Q: What does HSE06 give for MoAs2 (space group #12) (under biaxial strain of -1.6% in the (001) plane)?
A: The volume is 16 Å³/atom.
Experimentally, unstrained MoAs2 (C2) has a volume of 16.77 Å³/atom (diffraction).

Q: What does HSE06+D3 give for SiH3Br (space group Cmc21)?
A: The calculated smallest direct gap is 6.159 eV.

Q: What does HISS+SOC give for ScZr4TiSi4 (space group P4/m)?
A: The calculated band gap is 0.0 eV.

Q: What does vdW-DF3-opt1 give for AlLaO3 (space group #74)?
A: The calculated smallest direct gap is 3.821 eV.
Experimentally, AlLaO3 (R-3c) has a band gap of 5.6 eV (single crystal, optical measurement).

Task: estimate the PBEsol result for NbZrSe4 (space group #119).
Answer: lowest optical phonon at the zone centre (negative if imaginary) 72.24 cm⁻¹, resistivity from phonons at 300 K (in the basal plane) 140.7 μΩ cm, resistivity from phonons at 300 K (along c) 254.4 μΩ cm, electron-phonon coupling constant λ 1.060 and electrons' mean free path at 300 K 1.728 nm

Q: What does PBEsol give for Ti4C2GeAl (space group #187)?
A: The density of states within about 0.2 eV of the Fermi level is 0.384 states/eV per atom, the shear modulus (Hill average) is 119.8 GPa, the Young's modulus (Hill average) is 286.1 GPa, the elastic constant C11 is 315.0 GPa, the elastic constant C12 is 76.15 GPa and the elastic constant C13 is 80.92 GPa.

Task: estimate the PBEsol result for Cr2Ba3S6 (space group #139) (remark: without LO-TO splitting).
Answer: top optical phonon 401 cm-1

Q: What does SOGGA11 give for Y4Si3GeO14 (space group Pm)?
A: The mean electronic relative permittivity is 3.176 and the long-wavelength refractive index (mean over directions) is 1.782.